Computed values

Crystal  Symmetry  System  Functional  Remark  Result  observed
Ga4Al3As7  Cm  Cm order with 43% unlike pairs  DFT (PBE)  -  ΔEf -0.40 eV per atom  -
tetragonal SbRuO3  P4mm, tetragonal  -  DFT (PBE)  -  density of states within about 0.2 eV of the Fermi energy 0.426 states/eV per atom  -
TlGaTi2S6  Pmm2  +1.6% biaxial strain in the (001) plane, other dimensions held  PBE+rVV10L  -  calculated minimum direct band gap 0.439 eV  -
β-ZrSi  Cmcm  -0.75% biaxial strain in the (010) plane  MACE-MPA-0 (machine-learned potential)  -  cell volume per atom 17.4 Å³ per atom  unstrained ZrSi (Cmcm): volume 17.49 Å³/atom (diffraction)
tetragonal SrMnF4  I4/mcm, tetragonal  -  AM05+U  -  net magnetic moment μ 0.83 μ_B/atom  -
trigonal Zn3SeTe2  P3m1, trigonal  ε_biax = -2% in the (0001) plane  DFT (PBEsol)  -  cell volume per atom 25.4 Å³ per atom  -
hexagonal ZrSiC2  P6_3mc, hexagonal  -  r2SCAN meta-GGA  doubtful: it includes the strain energy of another functional's geometry  ΔEf -0.11 eV per atom  -
Ga2PAs  P3m1  +4.5% biaxial strain in the (0001) plane  r2SCAN meta-GGA  -  lattice parameter a 4.107 Å; c lattice constant 18.92 Å; ρ_calc 4.423 g/cm3; avg. NN distance rNN 2.409 Å; minimum distance from Ga to its nearest neighbors 2.363 Å; longest Ga bond length in the first coordination shell 2.498 Å  -
orthorhombic ordered SnS0.5Se0.5  Pmm2, orthorhombic  uniaxial ε_[001] = +1.5%, ε⊥ = 0  DFT-LDA  -  calculated band gap 0.00 eV  -
trigonal TiNb3Al2C2  P3m1, trigonal  +2.4% (0001) biaxial strain, out-of-plane dimension fixed  PET-MAD-S 1.6 (machine-learned potential)  -  energy relative to the unstrained structure 18.79 meV per atom; mean in-plane normal stress in the tension-positive convention 8.268 GPa  -
monoclinic Mg4TiSnO8  P2/m, monoclinic  -  r2SCAN meta-GGA  doubtful  directionally averaged hole effective mass (harmonic mean) 1.261 m₀  -
trigonal Li2SnN2  P-3m1, trigonal  -  GW (G0W0@PBEsol)  -  calculated band gap 2.97 eV  -
TiNiAl2  I4/mmm  +4.5% uniaxial strain along [001], other dimensions held  r2SCAN meta-GGA  -  net magnetic moment μ 0.47 μ_B/atom  -
PtTe2  -  sheet, +0.75% uniaxial strain along a shortest lattice vector  PBE0@PBE  -  calculated band gap 1.59 eV  -
trigonal Cr5FeSe3Te3  P3m1, trigonal  ε_biax = -1.5% in the (0001) plane  DFT (PBEsol)  -  lattice parameter a 3.780 Å; c lattice constant 17.57 Å; ρ_calc 7.145 g/cm3; avg. NN distance rNN 2.594 Å; minimum distance from Se to its nearest neighbors 2.471 Å; longest Se bond length in the first coordination shell 2.610 Å  -
VW2NbS8  P3m1  -  PBE+D3(BJ)  doubtful: the average over energy may be far from the value at the Fermi level itself, and can even change the other way  density of states within about 0.4 eV of the Fermi energy 0.302 states/eV per atom; spin polarisation near the Fermi level -14.05 %  -
NASICON-type RbSn2P3O12  -  -0.8% [0001] uniaxial strain  r2SCAN meta-GGA  -  energy relative to the unstrained structure 0.428 meV per atom; σ_uniaxial (tensile > 0) -1.105 GPa  -
SbNbS4  P-6m2  -  DFT-LDA  -  density of states within about 0.2 eV of the Fermi energy 0.623 states/eV per atom  -
orthorhombic Co6GeSi5  Pmm2, orthorhombic  -1.5% [001] uniaxial strain  DFT (PBEsol)  -  density of states within about 0.4 eV of the Fermi energy 0.696 states/eV per atom; spin polarisation near the Fermi level -5.85 %; largest local spin magnetic moment μ_spin 0.423 Bohr magnetons; energy relative to the unstrained structure 2.672 meV per atom; σ_uniaxial (tensile > 0) -5.208 GPa  -
trigonal Hf2ZrSe6  P-3m1, trigonal  ε_biax = +1.2% in the (0001) plane  PBE0  -  calculated minimum direct band gap 2.333 eV  -
wurtzite AlN  -  +0.8% [0001] uniaxial strain  HSE06 hybrid DFT  -  calculated band gap 5.36 eV  unstrained AlN (adamantine, P63mc): band gap 6.2 eV (300 K)
trigonal MgGeN2  P3m1, trigonal  -  PBE+D3(BJ)  -  cell volume per atom 12.0 Å³ per atom  -
InBr3  -  two-dimensional crystal  HSE06@PBE  -  ionisation energy 8.16 eV  -
monoclinic ordered Ge0.25Si0.75O2  C2, monoclinic  ε_biax = -1.6% in the (100) plane  HSE06@PBE  -  calculated band gap 6.75 eV  -
monoclinic Pt5Ni3Ge2Si6  Pm, monoclinic  +2.25% [100] uniaxial strain  DFT (PBE)  -  longest Ge bond length in the first coordination shell 2.860 Å; average lateral strain -0.713 %  -
C  -  two-dimensional crystal, in-plane uniaxial ε = +0.5%, ⊥ shortest lattice translation  MACE-MPA-0 (machine-learned potential)  -  lowest q = 0 optical phonon frequency ν_opt (minus sign if imaginary) 711.4 cm⁻¹  -
orthorhombic ordered Ge0.25Si0.75  Imm2, orthorhombic  -  DFT (PBEsol)  -  longest Ge bond length in the first coordination shell 2.448 Å  -
hexagonal ZrSiO4  P-6m2, hexagonal  -  HSE06 hybrid DFT  -  calculated band gap 6.35 eV  ZrSiO4 (body-centred tetragonal, I41/amd): band gap 6.5 eV (approximate)
cubic EuTiO3  Pm-3m, cubic  ε_biax = +2.4% in the (110) plane  DFT (PBEsol)  -  ρ_calc 6.845 g/cm3; avg. NN distance rNN 2.104 Å; minimum distance from Ti to its nearest neighbors 1.946 Å; longest Ti bond length in the first coordination shell 1.986 Å; lattice strain Δd/d0 of the (110) planes -1.751 %  unstrained EuTiO3 (perovskite type, Pm-3m): density 6.952 g/cm³ (X-ray cell volume)
trigonal Ga3P2As  P3m1, trigonal  -  GFN1-xTB (tight binding)  -  cell volume per atom 23.0 Å³ per atom  -
hexagonal Au2Cu  P6_3/mmc, hexagonal  -  PBE+D4  -  cell volume per atom 15.6 Å³ per atom  -
AuIn  P3m1  -3% biaxial strain in the (0001) plane, other dimensions held  PBE+D3  -  density of states within about 0.4 eV of the Fermi energy 0.330 states/eV per atom  -